We ran GGA-PBE on tetragonal NaCoS₂ in I-42d and found that its volume per atom is 19.8 Å3/atom.
When RhSi2 in Fm-3m is calculated with r²SCAN, the volume per atom is 15.0 Å3/atom.
We ran r²SCAN+rVV10 on KTl2NbTe4 in I-42m and found that its volume per atom is 36.0 Å3/atom.
When Sr4Fe4O11 in I4/mmm is calculated with r²SCAN+U, the volume per atom is 12.3 Å3/atom. Experimentally, Sr4Fe4O11 (Cmmm) has a volume of 12.17 Å³/atom (diffraction).
We ran GGA-PBE on K2BaPt2 in Ibam and found that its volume per atom is 39.6 Å3/atom.
When antiperovskite MgNi₃C is calculated with r²SCAN, the volume per atom is 10.8 Å3/atom.
When orthorhombic SrAg₂ in Imma is calculated with GGA-PBE, the volume per atom is 26.3 Å3/atom. When it is measured, the volume is 25.57 Å³/atom (diffraction).
When trigonal Hg₃Ni₂Se₂F₆ in P-3m1 is calculated with r²SCAN, the volume per atom is 18.3 Å3/atom.